DFT results

When WMo3O8 (P-6m2) is calculated with LDA, the hole mass (harmonic mean over directions) is 0.525 m_e.
When Zr10AlCd6Sn (P-31m) is calculated with r²SCAN, the volume is 21.8 Å³/atom.
We ran r²SCAN on HfTiTaN3 (P-3m1) and found that its density is 11.73 g/cm³, its mean distance to the nearest neighbour is 2.184 Å, its lattice constant a is 3.113 Å, its lattice constant c is 15.16 Å and its mean distance from the Ta site to its 6 nearest neighbours is 2.198 Å.
In experiments on SnO2 (Pbcn), the band gap is 3.74 eV (film, optical transmission). We ran PBEsol0 on orthorhombic SnO2 (Pbcn) (on the lattice of TiO2) and found that its computed band gap is 5.00 eV.
When In2AlGaMg2O8 (Pm) (+2% uniaxial strain along [001]) is calculated with GGA-PBE, the lattice constant a is 5.785 Å, the lattice constant b is 3.326 Å, the lattice constant c is 8.885 Å, the density is 5.018 g/cm³, the mean distance to the nearest neighbour is 1.986 Å and the shortest distance from In to its first shell of neighbours is 2.206 Å.
When CsTlHfF6 (P3m1) is calculated with PET-MAD-S 1.6 (machine-learned potential), the volume is 18.4 Å³/atom.
We ran LDA on B5P2As2Sb (Imm2) and found that its computed band gap is 0.47 eV.
When triclinic YCrSnO5 (P-1) is calculated with PBE+U, the formation energy is -2.47 eV/atom.
When trigonal WTeCrO9 (P3m1) is calculated with GGA-PBEsol (remark: doubtful: the gap is so narrow that the bands may be crossed or inverted), the computed smallest direct gap is 0.205 eV.
We ran optB86b-vdW on orthorhombic InBN2 (Pmma) and found that its computed smallest direct gap is 0.222 eV.
We ran GGA-PBE on SmFe4Ge2 (Pnnm) and found that its volume is 15.2 Å³/atom.
When rhombohedral Co4GeSi3 (R3) (+2.4% shear strain between [0001] and [11-20]) is calculated with rSCAN, the computed band gap is 0.00 eV.